DFT-r2SCAN predicts that MgBa2TeO6 (#164) has a heat of formation of -2.51 eV atom⁻¹. r2SCAN+U+rVV10 predicts that delafossite copper gallium oxide (#166) has a shear modulus of 63 GPa and a Young's modulus E of 168 GPa. r2SCAN+rVV10 predicts that 4H(b)-tantalum diselenide has an atomic volume of 22.0 Å3/atom. In experiments on it, the volume is 21.67 Å³/atom (diffraction). DFT-r2SCAN predicts that Pd3La4O8 (#139) has a magnetization M of 0.00 μB per atom.